Cd2SeTe in P3m1, No. 156
functional: BLYP
E_form: -0.61 eV atom⁻¹

TiMoN2 in P4/mmm
functional: DFT (PBE)
near-Fermi-level density of states (DOS, window half-width ≈ 0.2 eV): 0.600 states/eV per atom
average Fermi velocity: 5.236 10⁵ m/s

In3Ga2N5 in Cm, +0.75% uniaxial strain along [010]
functional: GFN1-xTB (tight binding)
total energy per atom referenced to zero strain: 0.265 meV atom⁻¹
uniaxial stress (tension positive): 0.734 GPa

hcp Ag in P63/mmc, No. 194, -0.75% biaxial strain in the (0001) plane
functional: SCC-DFTB (tight binding)
frequency of the lowest Γ-point optical mode (negative values denote imaginary frequencies): 39.31 cm⁻¹

GeN2OSi in Cc, No. 9, +1% uniaxial strain along [010]
functional: DFT (PBEsol)
computed Eg (direct): 3.794 eV

AlC4Hf2Ti in Pmmm, No. 47, +0.5% uniaxial strain along [100]
functional: PET-OMAD-S (machine-learned potential)
volume: 11.3 Å³/atom

CoFeSn2 in P6/mmm, No. 191, +3.6% biaxial strain in the (0001) plane
functional: r2SCAN+rVV10
computed Eg: 0.00 eV

Hf6ZrTaN8 in Fmm2, +3% biaxial strain in the (100) plane, other dimensions held
functional: DFT (PBEsol)
average distance from each atom to its closest neighbor: 2.261 Å
minimum first-shell distance around N: 2.240 Å
distance from nitrogen to the furthest atom in its first coordination sphere: 2.345 Å

AgBiClP in Pmn21, No. 31
functional: PET-MAD-S 1.6 (machine-learned potential)
remark: doubtful: it relaxed to a cell whose proportions differ from the given one's by over 8%
E_form: -0.31 eV atom⁻¹

MnAuAl4 in I422, +0.75% uniaxial strain along [001]
functional: DFT (PBE)
near-Fermi-level density of states (DOS, window half-width ≈ 0.2 eV): 0.408 states/eV per atom
spin polarization P close to the Fermi level: 9.50 %
highest spin magnetic moment among all atomic sites: 2.167 Bohr magnetons
uniaxial stress (tension positive): 0.766 GPa

CdS in P63mc, No. 186, on the lattice of CdSe
functional: DFT-LDA
elastic stiffness coefficient c33: 72.11 GPa
elastic stiffness coefficient c44: 18.07 GPa
Voigt-Reuss-Hill Poisson ratio ν_VRH: 0.260
isotropic aggregate VP: 3.817 km s⁻¹
transverse elastic wave velocity in the polycrystal: 2.173 km s⁻¹
elastic Debye temperature θD: 238.1 K
experiment: unstrained CdS (P63mc): Poisson's ratio 0.38, longitudinal speed of sound 4.5 km/s (single crystal, 300 K, piezoelectrically active mode); unstrained CdS (greenockite, P63mc): C33 94.8 GPa (single crystal, 298 K, constant electric field); unstrained CdS (hexagonal, point group 6mm, P63mc): transverse speed of sound 1800 m/s (single crystal, shear mode); unstrained CdS (wurtzite, P63mc): C44 15 GPa (300 K), Debye temperature 219 K (0 K)

rock-salt LaP
functional: PBE+D3
remark: without LO-TO splitting
highest-frequency Γ mode without LO–TO splitting: 177 cm⁻¹

AlIn7N8 in Cm, No. 8
functional: r2SCAN meta-GGA
hole effective mass (harmonic mean over directions): 0.207 mₑ

HfMoN3Zr in P3m1, No. 156
functional: PET-OMat-S (machine-learned potential)
elastic stiffness coefficient c44: 177.0 GPa
highest Gamma-point phonon wavenumber of the calculated cell: 543.2 cm⁻¹
Voigt-Reuss-Hill Poisson ratio ν_VRH: 0.338
isotropic aggregate VP: 6.065 km s⁻¹
transverse elastic wave velocity in the polycrystal: 3.000 km s⁻¹
elastic Debye temperature θD: 446.6 K

SnSiO4 in Pc, +2% biaxial strain in the (001) plane, other dimensions held
functional: HSE06@PBE
computed Eg: 4.23 eV

Cd3SSe2 in Imm2, No. 44
functional: PET-OMAD-S (machine-learned potential)
volume: 27.0 Å³/atom

CsCl-type HgLa
functional: DFT (PBE)
D_calc: 9.385 g/cm³
average distance from each atom to its closest neighbor: 3.392 Å
unit-cell parameter a: 3.916 Å
⟨dNN⟩ (La site, 8-fold coordination): 3.392 Å
experiment: a = 3.845 Å (CsCl type, 298 K)

N2PbV in R-3m, No. 166
functional: DFT (PBE)
average Fermi velocity: 4.696 10⁵ m/s

PW in P63/mmc, No. 194, at 2.5 GPa, started as NiAs type
functional: optB86b-vdW
volume: 14.4 Å³/atom
experiment: PW (Pnma) at ambient pressure: volume 14.39 Å³/atom (diffraction)

TaRuO4 in Cmmm
functional: DFT (PBEsol)
volume: 11.1 Å³/atom

PtS8SnZr2, two-dimensional (2D) nanosheet
functional: HSE06 hybrid DFT
electron affinity (EA): 5.02 eV

AgBr4Sb, two-dimensional (2D) nanosheet
functional: PW91
computed Eg (direct): 1.378 eV

CuGaSi in P4/nmm, No. 129, -4.5% biaxial strain in the (001) plane
functional: r2SCAN meta-GGA
near-Fermi-level density of states (DOS, window half-width ≈ 0.2 eV): 0.253 states/eV per atom

Ti3Mo5N8 in Pmm2
functional: DFT (PBEsol)
near-Fermi-level density of states (DOS, window half-width ≈ 0.4 eV): 0.322 states/eV per atom

AgAs2CuS2 in Pmn21, No. 31, -1.5% uniaxial strain along [100], other dimensions held
functional: PBE+D3
near-Fermi-level density of states (DOS, window half-width ≈ 0.4 eV): 0.085 states/eV per atom
total energy per atom referenced to zero strain: 1.344 meV atom⁻¹
uniaxial stress (tension positive): -1.374 GPa

rock-salt KCl in Fm-3m
functional: DFT (PBE)
computed Eg: 5.05 eV
experiment: band gap 8.5 eV

CrHfSb2 in P-3m1, No. 164
functional: r2SCAN meta-GGA
remark: not the ground state
near-Fermi-level density of states (DOS, window half-width ≈ 0.2 eV): 0.571 states/eV per atom
average Fermi velocity: 4.107 10⁵ m/s
spin polarization P close to the Fermi level: 35.54 %
highest spin magnetic moment among all atomic sites: 2.975 Bohr magnetons

CoFe2Ni in Cmmm, No. 65
functional: PET-OMat-S (machine-learned potential)
E_form: 0.00 eV atom⁻¹

Hf3S6Se2Zr in Pm, No. 6, +3% biaxial strain in the (001) plane
functional: PBE+D3(BJ)
hole effective mass (harmonic mean over directions): 0.624 mₑ
total energy per atom referenced to zero strain: 18.23 meV atom⁻¹
average of the two in-plane principal stresses (tension taken as positive): 4.261 GPa

CuAu-ordered AlAs2Ga in P-4m2, No. 115
functional: DFT (PBE)
energy per atom referenced to the R3m atomic arrangement: 0.644 meV atom⁻¹

Ga3PtY in I-4m2, No. 119
functional: DFT (PBEsol)
E_form: -0.74 eV atom⁻¹

CGe2Si2Sn in Imm2, No. 44, +1.2% biaxial strain in the (010) plane
functional: DFT (PBE)
distance from carbon to the furthest atom in its first coordination sphere: 1.897 Å
strain component in the direction normal to (010): -0.498 %